| Crystal | Space group | Case | Theory | Workfunction [eV] | experimental value |
|---|---|---|---|---|---|
| molybdenum(III) oxide | No. 127 | (1 0 0) face | r²SCAN | 5.7 | - |
| Sr2PbN2 | P42/mbc | (110) surface | r²SCAN | 3.0 | - |
| UCo4B | No. 191 | (11-20) face | r²SCAN | 4.3 | - |
| 1T-TaS2 | P-3m1 | (0001) surface | r2SCAN+rVV10 | 5.2 | TaS2 (P-3m1): work function 5.2 eV |
| Fe4Co5Ge | No. 12 | (5 1 0) face | r²SCAN | 4.8 | - |
| GdFe4B | No. 191 | (10-12) face | r²SCAN | 4.0 | - |
| Pd12ZnBi3 | No. 123 | (1 1 4) face | r²SCAN | 4.6 | - |
| hcp terbium | No. 194 | (0001) face | r2SCAN+D4 | 3.3 | Tb (P63/mmc): work function 3 eV (photoemission) |
| Ti4VSi3 | I4/mcm | (211) surface | r²SCAN | 3.4 | - |
| Tb2MgGe2 | P4/mbm | (211) surface | GGA-PBEsol | 3.6 | - |
| Mg2OsCu3 | No. 166 | (21-31) face | r²SCAN | 4.0 | - |
| Sc4AsS2 | No. 63 | (0 2 3) face | r²SCAN | 3.3 | - |